r2SCAN predicts that Zr3GeO8 (I-42m, tetragonal) (uniaxially strained by -0.8% along [001]) has a V/N of 11 Å³ per atom. Experiment gives unstrained Zr3GeO8 (I-42m) a volume of 10.91 Å³/atom (diffraction). r2SCAN predicts that CdSnAs2 (Ama2) (+0.75% biaxial strain in the (001) plane) has a V/N of 29 Å³ per atom. PBEsol gives LaY2Co4Ga2 (C2/m, monoclinic) (uniaxially strained by +2.25% along [001]) a V/N of 18 Å³ per atom. rSCAN predicts that Sr2GePtO6 (Fm-3m, cubic) has a V/N of 12 Å³ per atom. HSE06 predicts that ZrAgGa (P6_3/mmc, hexagonal) has a V/N of 18 Å³ per atom. r2SCAN predicts that Sn5Pb2Si3 (Imm2) (-0.5% biaxial strain in the (001) plane) has a V/N of 31 Å³ per atom. r2SCAN predicts that BeHgZn2Te2Se2 (P1, triclinic) has a V/N of 25 Å³ per atom. r2SCAN gives CsY2F7 (Cmmm) a V/N of 18 Å³ per atom. MS-B86bl predicts that Ti2FeAuCo2Al2 (P-4m2, tetragonal) (remark: not the ground state; doubtful) has a V/N of 13 Å³ per atom. r2SCAN gives diamond cubic Si (Fd-3m) a V/N of 20 Å³ per atom. As measured, it has a volume of 20.02 Å³/atom (diffraction). rVV10 predicts that C2Cl4N3P (Cmcm) (+1% biaxial strain in the (001) plane) has a V/N of 19 Å³ per atom. PET-OMat-S (machine-learned potential) predicts that Ca2Cd3Cu2 (C2/m, monoclinic) ((001) plane strained biaxially by -0.8%) has a V/N of 22 Å³ per atom. PBEsol gives W5Al2C3 (R-3m, rhombohedral) a V/N of 13 Å³ per atom. r2SCAN predicts that Ag3ScGa2Se6 (I-4, tetragonal) has a V/N of 26 Å³ per atom. LDA predicts that elemental fluorine (R-3m, rhombohedral) (4 GPa) has a V/N of 10 Å³ per atom. PET-MAD-S 1.6 (machine-learned potential) predicts that In2ZnSiO4 (C2/m, monoclinic) ((001) plane strained biaxially by +4.5%) has a V/N of 13 Å³ per atom. GFN1-xTB (tight binding) gives boron nitride (P-6m2, hexagonal) a V/N of 9 Å³ per atom. As measured, BN (F-43m) has a volume of 5.91 Å³/atom (diffraction). PBEsol gives HfFeAl5 (P4/mmm, tetragonal) (5 GPa) a V/N of 15 Å³ per atom. PET-OMat-S (machine-learned potential) gives Hf2OCl5 (I4/mmm) a V/N of 28 Å³ per atom. r2SCAN predicts that ordered Cd0.5Hg0.25Zn0.25Se (Pm, monoclinic) has a V/N of 27 Å³ per atom. rev-vdW-DF2 predicts that Mo3Se4Te2 (P-6m2, hexagonal) has a V/N of 23 Å³ per atom. MACE-MPA-0 (machine-learned potential) gives MoRhCo (P2_1/m, monoclinic) a V/N of 13 Å³ per atom. PBEsol gives Mo5Co (C2/m, monoclinic) a V/N of 15 Å³ per atom. HSE06+D3(BJ) predicts that C32H26P2O4 (P-1) has a V/N of 10 Å³ per atom. PBEsol predicts that W5TiN6 (P3m1, trigonal) has a V/N of 12 Å³ per atom. SevenNet-0 (machine-learned potential) predicts that Ni5SnSb (P4/mmm) has a V/N of 14 Å³ per atom. r2SCAN predicts that ordered Hg0.5Cd0.5Se0.5Te0.5 (P3m1, trigonal) (uniaxially strained by +1.2% along [1-100]) has a V/N of 32 Å³ per atom. MACE-MPA-0 (machine-learned potential) predicts that LaNiAl (C2/m, monoclinic) has a V/N of 21 Å³ per atom. HSE06 predicts that BaLiSeF (P4/nmm, tetragonal) has a V/N of 21 Å³ per atom. MACE-MPA-0 (machine-learned potential) gives V3Ru2Fe (P4/mmm, tetragonal) (12 GPa) a V/N of 12 Å³ per atom. r2SCAN predicts that Mg3Y2Co2 (C2/m, monoclinic) ((010) plane strained biaxially by +4.5%) has a V/N of 21 Å³ per atom. PET-OMAD-S (machine-learned potential) predicts that Pd5ZnSb (P4/mmm, tetragonal) has a V/N of 16 Å³ per atom.